Calculations on BiFeO3 (R3c) with PBEsol yield an average DOS within approximately ±0.2 eV of the Fermi level of 0.642 states/eV per atom, a near-EF spin polarization of -65.08 % and a maximum local spin moment of 2.376 Bohr magnetons. When it is measured, the ordered moment is 4.11 μB (rhombohedrally distorted perovskite, single crystal, for Fe).
Calculations on WGeSi (I4mm, tetragonal) with PBE yield an average DOS within approximately ±0.2 eV of the Fermi level of 0.159 states/eV per atom and a mean Fermi velocity ⟨vF⟩ of 4.945 10⁵ m/s.
Calculations on RePtS3Se (P3m1, trigonal) with r²SCAN+rVV10 yield an average DOS within approximately ±0.2 eV of the Fermi level of 0.717 states/eV per atom, a near-EF spin polarization of 16.49 % and a maximum local spin moment of 0.670 Bohr magnetons.
With LDA, we obtain for WIrO5 (Amm2, orthorhombic) (-0.8% isotropic strain within the (001) plane) an average DOS within approximately ±0.2 eV of the Fermi level of 0.236 states/eV per atom.
With LDA, we obtain for δ′-Ti2N ((001)-plane biaxial strain: -2.4%, cell clamped out of plane) an average DOS within approximately ±0.2 eV of the Fermi level of 0.389 states/eV per atom.
Calculations on HfNb4N5 (Immm) with revPBE yield an average DOS within approximately ±0.2 eV of the Fermi level of 0.350 states/eV per atom.
With PBEsol, we obtain for Pb3Na (P4/mmm, tetragonal) (-1.5% isotropic strain within the (110) plane) (remark: doubtful) an average DOS within approximately ±0.2 eV of the Fermi level of 0.509 states/eV per atom, a mean Fermi velocity ⟨vF⟩ of 5.486 10⁵ m/s and an energy difference ΔE with respect to the unstrained lattice of 1.761 meV atom⁻¹.
Calculations on GaAuLi2 (F-43m, cubic) (under 5 GPa) with LDA yield an average DOS within approximately ±0.2 eV of the Fermi level of 0.284 states/eV per atom and a mean Fermi velocity ⟨vF⟩ of 10.63 10⁵ m/s.